MgBe6C2N2 (R3m) / DFT-r2SCAN / heat of formation: -0.6 eV/atom
BaB5O7N (Pna2_1) / DFT-r2SCAN / heat of formation: -2.5 eV/atom
Al3SiBC4 (R3m) / diffusion Monte Carlo on cohesion (with LDA's fixed nodes, against r2SCAN) / DMC correction to E_coh: -0.02 eV/atom
RuCu3Si3 (P-1) / DFT-r2SCAN / net magnetization: 0.0 μB per atom
Li4AgTiSi2O9 (P4mm) / DFT-r2SCAN / net magnetization: 0.0 μB per atom
Ti2Co2NiCuInSn (Pmm2) / DFT-PBEsol / density: 8.53 g/cm^3 / energy relative to competing phases: 39 meV/atom / density of states at the Fermi energy: 0.54 per eV per atom
GeSe2 (P-3m1), no spin / r2SCAN+rVV10 / density: 5.55 g/cm^3 / cohesive energy (E_coh): 3.33 eV/atom / density of states at the Fermi energy: 0.075 per eV per atom [measured: GeSe2 (layered, α-GeS2 type, P21/c): density 4.39 g/cm³; GeSe2 (phase not stated): cohesive energy 3.14 eV per atom (heats of formation)]
(10-11) K3As surface (P6_3/mmc) / r2SCAN+rVV10 / E_surf: 0.3 J m⁻²
TbH3 (Pm-3n) / DFT-r2SCAN / density: 7.60 g/cm^3 / energy relative to competing phases: 62 meV/atom [measured: TbH3 (hexagonal, P-3c1): density 6.81 g/cm³]
Ag2Cu2O3 (I4_1/amd) / DFT-HSE06 / V/N: 13 A^3/atom [measured: volume 13.22 Å³/atom (diffraction)]
MgTeO3 (Pbca) / DFT-HSE06 / theoretical minimum vertical gap between the valence and conduction bands: 5.00 eV
Ti3S4F (P21/c) / r2SCAN+rVV10 / density: 3.56 g/cm^3 / energy relative to competing phases: 108 meV/atom / cohesive energy (E_coh): 5.39 eV/atom